Computed values

Compound, Space group, Functional, Result, observed
B2 MnNi, Pm-3m, r²SCAN, cell volume per atom 12 Å3/atom, volume 13.23 Å³/atom (diffraction)
"tetragonal In(001) on top of cubic Sc3InN(110), lattice match 3", -, r²SCAN+rVV10, interfacial work of separation 1.76 J/m^2; closest atomic contact across the interface 2.87 Å; work function of the film minus that of the substrate 1.18 eV, -
Pnma P2O5(100) on Fd-3m Ge(110), -, r²SCAN+rVV10 with HSE06 band edges, VBO (film − the substrate) -6.31 eV; CBO (film − the substrate) 0.622 eV, -
hexagonal MoS2(0001) on a tetragonal CuGaSe2(101) substrate, -, r²SCAN+rVV10 with HSE06 band edges, VBO (film − the substrate) -0.462 eV; CBO (film − the substrate) -0.379 eV, -
HfTaSe4, C2/m, r²SCAN+rVV10, shear modulus G 28 GPa; E-modulus 69 GPa, -
cubic Ag(100) on top of orthorhombic PbO(100), -, r²SCAN+rVV10, closest atomic contact across the interface 2.92 Å; dipole potential step across the interface 0.924 eV, -
interface of In0.125Al0.5625Ga0.3125N with GaN (substrate: GaN(0001)), -, HSE06 with spin–orbit coupling, CBO (second layer − the first layer) -0.241 eV; calculated band gap of the first layer 3.78 eV; calculated band gap of the second layer 3.22 eV, -
"Pm-3m NdZn(100) on P-6m2 WC(10-10), fit 2", -, r²SCAN+rVV10, interfacial work of separation 3.53 J/m^2; closest atomic contact across the interface 2.39 Å; work function of the film minus that of the substrate -2.41 eV, -